Calculated properties

Calculations on the Mg5Rh4In (110) surface (P4/mmm) (t_film = 6.6 Å) with r2SCAN (remark: doubtful) yield a density of states within about 0.2 eV of the Fermi level of 0.644 states/eV per atom.

With PET-OMat-S (machine-learned potential), we obtain for Li substituting for Ag in LaYAg2 (Fm-3m) (1 in 16) a substitution energy of 0.71 eV.

Calculations on TaNbRu (Fmm2) with r2SCAN yield an elastic Debye temperature of 304.1 K.

Calculations on Ba3MgO (Pm-3m) with HSE06 yield a calculated band gap of 0.00 eV.

Calculations on barium at the potassium position (BaK) in KCuS (P63/mmc) (1-in-8 replacement) with DD-RSH-CAM yield a calculated gap between filled and empty levels of 0.000 eV.

With PBEsol, we obtain for AgHg2AlTe4 (I-42m) a shear modulus (Hill average) of 15.81 GPa, a Young's modulus (Hill average) of 42.51 GPa, an elastic constant C11 of 59.20 GPa, an elastic constant C12 of 39.13 GPa, an elastic constant C13 of 39.41 GPa and an elastic constant C33 of 56.46 GPa.

Calculations on rhenium at the copper position (ReCu) in L21 TiCu2Al (1-in-16 replacement) with PBEsol yield a density of states within about 0.4 eV of the Fermi level of 0.434 states/eV per atom.

Calculations on a neutral ruthenium antisite on the niobium site (RuNb) in NbRuNiAl (I-4m2) (supercell size: 32 atoms) with PBEsol yield a density of states within about 0.4 eV of the Fermi level of 0.644 states/eV per atom.

Calculations on RuIr3Pt2Ni2Si8 (Cm) with PBEsol yield a formation energy of -0.61 eV per atom.

Calculations on the Nb3N2 (10-11) surface (R-3c) (t_film = 8.7 Å) with MACE-MPA-0 (machine-learned potential) yield a surface energy of 2.23 J/m².

Calculations on the Hf2Ni2Au (100) surface (P4/mbm) (t_film = 6.9 Å) with r2SCAN yield a mean distance to the nearest neighbour of 2.542 Å, a distance between the film's outermost nuclei of 5.434 Å and a shortest distance between two atoms of 2.453 Å.

Calculations on Cr5BSi3 (P63/mcm) with PBEsol yield a density of states within about 0.4 eV of the Fermi level of 0.992 states/eV per atom, a spin polarisation near the Fermi level of -1.80 % and a largest spin moment on one atom of 0.358 μB.

With r2SCAN, we obtain for a film with its surfaces parallel to the (110) planes of Ca5ZnIn4 (approximately 8 Å thick, with Tl on the outermost In sites) a density of states within about 0.2 eV of the Fermi level of 0.675 states/eV per atom.

Calculations on carbon at the nitrogen position (CN) (site 8 of 8) in ScIn3Ga4N8 (Pm) (1-in-16 replacement) with LDA (remark: doubtful: it includes the strain energy of another functional's geometry) yield a substitution energy of 4.03 eV.

With PBEsol, we obtain for In7Sn5 (Pmm2) a formation energy of -0.01 eV per atom.

Calculations on the Nb7Mn6 (10-11) surface (R-3m) (t_film = 12.6 Å) with r2SCAN+rVV10 (remark: doubtful: it includes the strain energy of another functional's geometry) yield a surface energy of 2.64 J/m².

Calculations on the (010) surface of CaSn2S5 (P-1) (12.8 Å film) with HSE06 yield a calculated band gap of 1.79 eV.

With HSE12s, we obtain for the Zr4CoAg (110) surface (P4/mmm) (t_film = 4.5 Å) a density of states within about 0.2 eV of the Fermi level of 0.625 states/eV per atom and a largest spin moment on one atom of 1.850 μB.

With PBEsol, we obtain for NpIr2Si2 (P4/nmm) (remark: not the ground state) a lattice constant a of 4.081 Å and a lattice constant c of 9.812 Å.

With LDA, we obtain for the Zr3CoSi2 (001) surface (Pnma) (t_film = 10.3 Å) (remark: doubtful: it includes the strain energy of another functional's geometry) a surface energy of 2.06 J/m².

Calculations on the (11-20) surface of MnCo3 (P-6m2) (7.3 Å film) with PBEsol (remark: doubtful) yield a surface energy of 3.10 J/m².

With HISS, we obtain for BaSr3Zn2 (P4mm) a density of states within about 0.2 eV of the Fermi level of 0.725 states/eV per atom.

Calculations on germanium at the phosphorus position (GeP) in biphosphammite (H6PNO4) (1-in-4 replacement) with PBEsol+D3(BJ) yield a net spin moment of the cell of 1 μB.

Experimentally, undoped SrB4O7 (orthorhombic Pmn21) has an optical gap of 10.33 eV (optical absorption edge). Calculations on Ge substituting for B (site 2 of 2) in SrB4O7 (Pmn21) (1 in 16) with DD-r2SCANH (remark: doubtful) yield a calculated widest gap near the Fermi level of 4.335 eV.